crystal	symmetry	case	theory	remark	result	experiment
(110)-oriented niobium phosphide surface	I4$_{1}$md	8.2 Å thick film	PBEsol	doubtful: the gap is so narrow that the bands may be crossed or inverted	calculated min. direct gap 0.218 eV	-
ZnSiN2	R3m	C substituting for N (next to 1 Si), 1 in 14	PBE	-	a 3.082 Å; c lattice constant 15.80 Å; average distance from the dopant atom to the nearest neighboring atom 1.740 Å; relative change in volume per atom 0.470 %	-
Mo1 S1 Se1	P$\bar{6}$m2	neutral selenium self-interstitial (Se$_{i}$), 36-atom host supercell, chemical potentials taken from the elemental phases	LDA	doubtful: it includes the strain energy of another functional's geometry	E$_{form}$ 2.1 eV	-
Mo2S3Se	R3m	Ga substituting for Mo (next to 6 S), 1 in 8	LDA	doubtful: it includes the strain energy of another functional's geometry	substitution energy 4.7 eV	-
A15 V$_{3}$Ir	Pm$\bar{3}$n	iron-on-iridium substitution (Fe$_{Ir}$), substituted fraction x = 1/8	LDA	-	substitution energy 1.0 eV	-
C3 Ge2 Si4 Sn1	Cm	-	optB88-vdW	-	density of states within about 0.4 eV of the Fermi energy 0.097 states/eV per atom; mixing energy relative to SnSi$_{4}$Ge$_{5}$ and SnSi$_{4}$C$_{5}$ in the Cm structure 278.1 meV per atom	-
α-tin selenide	-	sheet, 1-layer slab	r²SCAN+rVV10	-	electron affinity χ 3.3 eV	SnSe (orthorhombic (GeS-type, Pnma)): electron affinity = 4.03 eV ((100) face, photoemission plus optical absorption)
Bi1 Sb1 Te3	-	indium-on-bismuth substitution (InBi) in a sheet, substituted fraction x = 1/4	PBE	doubtful	electron affinity χ 4.6 eV	-
O6 Sn1 Sr2 Zr1	P4/mbm	-	SCAN	doubtful	hole effective mass (harmonic mean over directions) 2.288 m0	-
La1 Nb2 O8 Y1	C2	hafnium-on-niobium substitution (HfNb) (site 2 of 2), substituted fraction x = 1/4	LDA	doubtful: the moment doesn't fit the electron count, so bands are partly filled on this k-mesh	total spin moment m$_{s}$ of the cell 0.838 μ_B; largest on-site spin moment 0.098 μ_B	-
Co1 Cu1 Si2	Pmc2$_{1}$	-	r2SCAN	doubtful: it includes the strain energy of another functional's geometry	formation enthalpy -0.2 eV/atom	-
Si3 Ti3 V2	P6$_{3}$/mcm	-	PBE	-	calculated energy band gap 0.0 eV	-
NiSi	Pmmn	(110) surface, 11.0 Å film	PBE	-	electron work function 4.7 eV	NiSi (Pnma): work function = 4.84 eV
Si5C	I-4m2	N substituting for C, 1 in 5	vdW-DF-cx	doubtful: it includes the strain energy of another functional's geometry	substitution energy -0.6 eV	-
Fe1 V1	-	(110) film, approximately 10 Å thick, with Ti on the outermost V sites	PBEsol	-	density of states within about 0.2 eV of the Fermi energy 0.950 states/eV per atom; spin polarization ratio near the Fermi energy 19.55 %; largest on-site spin moment 0.525 μ_B	-
(110)-oriented Hf1 N2 Zr1 surface	P4/mmm	9.1 Å thick film	r2SCAN	-	density of states within about 0.2 eV of the Fermi energy 0.408 states/eV per atom	-
tantalum nitride	P$\bar{6}$2m	-	PW91	-	density of states within about 0.2 eV of the Fermi energy 0.099 states/eV per atom	-
S3 Se1 Ta1 W1	Pm	-	PBE+D3(BJ)	-	density of states within about 0.4 eV of the Fermi energy 0.421 states/eV per atom	-
Hf2 S3 Se3 Zr1	-	neutral zirconium-on-hafnium antisite (ZrHf) (next to 5 S and 1 Se) in a sheet, supercell size: 27 atoms	PBEsol	-	ionization potential (IP) 5.7 eV	-
Al4 As1 P3	P$\bar{4}$3m	-	PET-MAD-S 1.6 (machine-learned potential)	-	formation enthalpy -0.7 eV/atom	-
(100)-oriented Ga2 In1 Sb3 surface	Imm2	6.6 Å thick film	PBE	-	electron affinity χ 4.4 eV	-
(110)-oriented zinc-blende ZnTe surface	-	15.0 Å thick film	PW91	doubtful: it includes the strain energy of another functional's geometry	surface energy σ 0.2 J/m^2	surface energy = 0.56 J/m² ((110) face, fracture energy, fracture experiments)
Al1 As4 Ga4 P1	Imm2	-	PBEsol	-	bulk modulus 73 GPa	-
rhombohedral bismuth ferrite	-	-	PBEsol	not the ground state; doubtful	density of states within about 0.4 eV of the Fermi energy 0.512 states/eV per atom; spin polarization ratio near the Fermi energy -40.50 %	-
(100)-oriented α-cadmium sulfate surface	-	13.2 Å thick film	HSE06@PBE	-	ionization potential (IP) 9.0 eV	-
Si5GeN8	Pm	C substituting for N (site 8 of 8), 6.25% C	PBE	-	total spin moment m$_{s}$ of the cell 1 μ_B; largest on-site spin moment 0.702 μ_B	-
Ag5 Mg3	C222	-	LDA	-	mean atomic volume 17 Å^3/atom	-
monoclinic Nb$_{6}$C$_{5}$	C2/m	oxygen-on-carbon substitution (OC) (site 3 of 3), 20% O-doped	PBE	-	density of states within about 0.4 eV of the Fermi energy 0.451 states/eV per atom	-
(001)-oriented HZO surface	P2$_{1}$/c	8.0 Å thick film	vdW-DF2	-	electron affinity χ 3.3 eV	-
TiZrCN	R3m	Sn substituting for Ti, 25% Sn	PBEsol	-	density of states within about 0.4 eV of the Fermi energy 0.314 states/eV per atom	-
Cd1 S2 Zn1	P6$_{3}$mc	neutral sulfur self-interstitial (S$_{i}$), 32-atom host supercell, chemical potentials taken from the elemental phases	PET-MAD-S 1.6 (machine-learned potential)	-	E$_{form}$ 1.5 eV	-
Cd1 Mg1 O3 Zn1	P3m1	-	PBEsol	-	a 3.098 Å; c lattice constant 7.701 Å	-